First-principles data

| crystal | symmetry | case | method | remark | result | lab value |
|---|---|---|---|---|---|---|
| Hf2SiPTe2 | P-4m2 | - | rVV10 | - | calculated Eg 0.00 eV | - |
| Zn3HgBeSe5 | C222 | C2 ordered phase, 40% dissimilar pairs | optB88-vdW+U | doubtful: it includes the strain energy of another functional's geometry | ΔE relative to the Imm2 ordered structure (40% unlike pairs) 2.238 meV/atom | - |
| V6GaIr | Pm-3 | - | LDA | doubtful: it includes the strain energy of another functional's geometry | enthalpy of formation -0.37 eV atom⁻¹ | - |
| ScB4N5 | I-4 | - | r2SCAN | - | cell volume per atom 7.2 Å3/atom | - |
| HfBa2Se4 | I4/mmm | - | PET-MAD-S 1.6 (machine-learned potential) | - | enthalpy of formation -2.06 eV atom⁻¹ | - |
| C5H4N2O3Te2 | P-1 | - | rVV10 | - | cell volume per atom 13.4 Å3/atom | - |
| BiInPd2Zr2 | I-42d | - | PBEsol | - | cell volume per atom 21.6 Å3/atom | - |
| LiNaAl2Se4 | Amm2 | - | r2SCAN | - | cell volume per atom 24.8 Å3/atom | - |
| TiAg2Al | Fm-3m | - | SOGGA | - | density of electronic states g(E) within roughly 0.2 eV on either side of the Fermi level 0.558 states/eV per atom; average Fermi velocity 4.071 10⁵ m/s; isotropic shear modulus μ (Hill approximation) 35.17 GPa; Hill Young's modulus EH 96.99 GPa; stiffness matrix element C11 142.5 GPa; stiffness matrix element C12 129.0 GPa | - |
| AlGaIn2N4 | P3m1 | - | PBEsol+D3(BJ) | doubtful: it includes the strain energy of another functional's geometry | enthalpy of formation -0.47 eV atom⁻¹ | - |
| Na3AlF6 | I4/mmm | at 10 GPa | MACE-MPA-0 (machine-learned potential) | - | cell volume per atom 12.6 Å3/atom | Na3AlF6 (P21/c) at ambient pressure: volume 11.79 Å³/atom (295 K, diffraction) |
| Ni4Au5Pd | Cmmm | - | PBEsol | without LO-TO splitting | highest phonon wavenumber at q = 0 (without LO–TO splitting) 235 cm⁻¹ | - |
| TaCu5 | P-62m | - | MACE-MPA-0 (machine-learned potential) | - | enthalpy of formation 0.09 eV atom⁻¹ | - |
| Mo4Cr3WMn4Ga4 | P-43m | on the lattice of Mo4Cr3WMn4Al4 | AM05 | - | net magnetic moment μ 0.48 μB per atom | - |
| AlSb | Pa-3 | - | WC | - | enthalpy of formation -0.06 eV atom⁻¹ | AlSb (F-43m): formation enthalpy -50.4 kJ/mol (298 K) |
| SnHgCd2Te4 | P1 | - | PBEsol | - | enthalpy of formation -0.23 eV atom⁻¹ | - |
| PbNaSb | P6_3mc | - | PET-OMAD-S (machine-learned potential) | - | cell volume per atom 31.3 Å3/atom | - |
| Mo3Ta4 | C2/m | - | TM | - | density of electronic states g(E) within roughly 0.2 eV on either side of the Fermi level 0.725 states/eV per atom | - |
| rhombohedral BN | - | shear strain of +3% between the [1-100] and [11-20] directions | GFN1-xTB (tight binding) | doubtful | direction-averaged hole mass mh (harmonic mean) 1.293 m_e | - |
| Al3Ni3Co2 | P4/mmm | - | PET-OMat-S (machine-learned potential) | - | isotropic shear modulus μ (Hill approximation) 60.68 GPa; Hill Young's modulus EH 161.9 GPa; νH 0.334 | - |
| Sr3C | Cmme | at 0.5 GPa | N12 | - | density of electronic states g(E) within roughly 0.2 eV on either side of the Fermi level 1.048 states/eV per atom | - |
| C7H7ClO4 | P-1 | - | rVV10 | doubtful | CBM effective mass 6.83 m_e | - |
| VGeO4 | I4_1md | - | SOGGA11 | - | net magnetic moment μ 0.17 μB per atom | - |
| 2H-AlCuO2 | - | +2.4% axial strain along [11-20] at fixed cross-section | DD-r2SCANH | - | calculated minimum direct energy gap 4.324 eV | - |